First-principles data

Experimentally, unstrained CaIn2O4 (orthorhombic, Pnma) has a band gap of 3.88 eV (powder, diffuse reflectance).
Q: What does hybrid DFT (HSE06) give for calcium indium oxide (CaIn2O4) (Fd-3m) ((001) plane strained biaxially by -3.6%)?
A: The calculated smallest direct gap is 3.564 eV, the energy relative to the unstrained cell is 15.24 meV/atom and the mean in-plane stress, positive in tension is -4.924 GPa.

Q: What does hybrid DFT (HSE06) give for magnesium cadmium palladium silicide (MgCdPd3Si) (R3m)?
A: The volume is 16.2 Å³ per atom.

Q: What does AM05 give for magnesium zinc oxide (MgZn2O3) (I-4m2) (4 GPa)?
A: The volume is 11.6 Å³ per atom.

Task: estimate the DFT (PBEsol) result for calcium hydride (CaH2) (P42/mnm) (remark: without LO-TO splitting).
Answer: highest zone-center phonon 1236 cm⁻¹

Task: estimate the DFT (r2SCAN) result for magnesium iron oxide (MgFe2O3) (C2/m) (1.5 GPa) (remark: not the ground state).
Answer: volume 9.6 Å³ per atom

Q: What does PET-OMat-S (machine-learned potential) give for magnesium cobalt nickel carbide (MgCoNi2C) (P4/mmm)?
A: The bulk modulus is 182 GPa.

Task: estimate the DFT (r2SCAN) result for cadmium mercury zinc sulfide (CdHg2Zn2S5) (Imm2).
Answer: volume 23.1 Å³ per atom

Task: estimate the SOGGA result for vanadium telluride (VTe2) (P-6m2) ((0001) plane strained biaxially by +2%).
Answer: largest spin moment on one atom 0.965 μB

Experiment gives unstrained ScN (rock-salt, Fm-3m) a smallest direct gap of 2.1 eV.
Q: What does hybrid DFT (HSE06) give for rock-salt ScN (Fm-3m) ((110) plane strained biaxially by -1.5%)?
A: The calculated smallest direct gap is 1.849 eV, the energy relative to the unstrained cell is 8.346 meV/atom and the mean in-plane stress, positive in tension is -8.066 GPa.

Q: What does DFT (r2SCAN) give for intermetallic Zr2PdAl3 (R-3m)?
A: The volume is 17.3 Å³ per atom.

Task: estimate the hybrid DFT (HSE06) result for calcium palladium oxide (CaPdO3) (P6322).
Answer: formation energy -1.50 eV per atom

In the lab, CuGaS0.5Se1.5 (alloy, I-42d) at ambient pressure shows an optical gap of 1.67 eV (absorption).
Q: What does HISS give for Cu2Ga2Se3S (C2) (at 4 GPa)?
A: The calculated smallest direct gap is 2.395 eV.

Q: What does hybrid DFT (HSE06) give for copper zinc chloride (Cu2ZnCl4) (P-42m) (using the Cu2ZnBr4 cell parameters)?
A: The lowest optical phonon at the zone centre (negative if imaginary) is 33.21 cm⁻¹.

Task: estimate the MACE-MPA-0 (machine-learned potential) result for rubidium lithium arsenide (RbLi2As) (R-3m).
Answer: shear modulus (Hill average) 14.17 GPa, Young's modulus (Hill average) 34.66 GPa, elastic constant C11 71.59 GPa, elastic constant C12 13.65 GPa, elastic constant C13 3.19 GPa and elastic constant C33 27.76 GPa

Q: What does DFT (PBEsol) give for intermetallic ZrTi3Mo6Cr2 (R3m)?
A: The bulk modulus is 206 GPa.

Task: estimate the HISS result for Heusler InPd2Hf (remark: without LO-TO splitting).
Answer: highest zone-center phonon 156 cm⁻¹